Calculated properties

löllingite-type ruthenium diarsenide / r2SCAN / arithmetic mean of the Voigt and Reuss shear moduli: 118.5 GPa / E_Hill: 285.9 GPa / ν (Hill average): 0.206 / longitudinal sound speed in the polycrystalline material: 6.235 km/s / transverse wave speed c_T in a polycrystalline solid: 3.796 km/s
ordered CuIn0.5Ga0.5O2 (P-3m1) / PBEsol / arithmetic mean of the Voigt and Reuss shear moduli: 44.39 GPa / E_Hill: 121.1 GPa / elastic constant C11: 191.7 GPa / elastic constant C12: 86.81 GPa / elastic constant C13: 113.5 GPa
ordered Cd0.5Zn0.5P2 (F222) / PBE / arithmetic mean of the Voigt and Reuss shear moduli: 30.71 GPa / E_Hill: 76.78 GPa / ν (Hill average): 0.250 / longitudinal sound speed in the polycrystalline material: 4.798 km/s / transverse wave speed c_T in a polycrystalline solid: 2.771 km/s
rutile SnO2 (P42/mnm) / r2SCAN / arithmetic mean of the Voigt and Reuss shear moduli: 98.20 GPa / E_Hill: 254.4 GPa / elastic constant C11: 254.0 GPa / elastic constant C12: 174.6 GPa / elastic constant C13: 151.9 GPa; vs measured: shear modulus 101.8 GPa (single crystal, average of measured elastic constants), Young's modulus 263 GPa (298 K), C11 261.7 GPa (single crystal), C12 177.2 GPa (single crystal), C13 155.5 GPa (cassiterite (rutile structure), 298 K)
CoNi5O6 (P-3m1) / rigid-ion Morse (force field) / arithmetic mean of the Voigt and Reuss shear moduli: 112.0 GPa / E_Hill: 280.2 GPa / elastic constant C11: 338.9 GPa / elastic constant C12: 113.0 GPa / elastic constant C13: 110.5 GPa / elastic constant C33: 340.3 GPa
Cs2HgSe (Pm-3m) / MACE-MPA-0 (machine-learned potential) / arithmetic mean of the Voigt and Reuss shear moduli: 3.89 GPa / E_Hill: 9.94 GPa / highest Γ-point phonon frequency of the simulation cell: 125.7 cm^-1 / energy relative to the ordered Fm-3m structure: 28.29 meV per atom
CoRuSi2 (P4/mmm) / PET-OMat-S (machine-learned potential) / arithmetic mean of the Voigt and Reuss shear moduli: 91.92 GPa / E_Hill: 242.4 GPa / elastic constant C11: 349.5 GPa / elastic constant C12: 171.3 GPa / elastic constant C13: 147.3 GPa / elastic constant C33: 374.1 GPa
Sc2ZnO4 (R3m) / rigid-ion Morse (force field) / arithmetic mean of the Voigt and Reuss shear moduli: 55.19 GPa / E_Hill: 149.2 GPa / elastic constant C11: 276.9 GPa / elastic constant C12: 205.1 GPa / elastic constant C13: 91.11 GPa / elastic constant C33: 226.1 GPa
MgCo2O3 (P3m1) / rigid-ion Morse (force field) / arithmetic mean of the Voigt and Reuss shear moduli: 32.24 GPa / E_Hill: 88.60 GPa / elastic constant C11: 170.4 GPa / elastic constant C12: 109.9 GPa / elastic constant C13: 97.25 GPa / elastic constant C33: 127.7 GPa
SnCd2F6 (Cmcm) / PET-MAD-S 1.6 (machine-learned potential) / arithmetic mean of the Voigt and Reuss shear moduli: 27.36 GPa / E_Hill: 75.09 GPa / highest Γ-point phonon frequency of the simulation cell: 369.1 cm^-1 / energy relative to the ordered I4/mmm structure: -1.497 meV per atom / ν (Hill average): 0.372 / longitudinal sound speed in the polycrystalline material: 4.720 km/s
TiN (titanium mononitride) / CHGNet 0.3.0 (machine-learned potential) / arithmetic mean of the Voigt and Reuss shear moduli: 73.66 GPa / E_Hill: 201.4 GPa / elastic constant C11: 389.9 GPa / elastic constant C12: 182.8 GPa / elastic constant C44: 58.50 GPa / ν (Hill average): 0.367; vs measured: shear modulus 210 GPa (polycrystal, 298 K), Young's modulus 350 GPa, C11 625 GPa (cubic), C12 165 GPa (cubic), C44 163 GPa (cubic), Poisson's ratio 0.22 (ceramic)
Cd2AsI (R3m) / PET-OMat-S+D3(BJ) (machine-learned potential) / arithmetic mean of the Voigt and Reuss shear moduli: 6.59 GPa / E_Hill: 18.22 GPa / elastic constant C11: 61.46 GPa / elastic constant C12: 34.69 GPa / elastic constant C13: 8.78 GPa / elastic constant C33: 29.97 GPa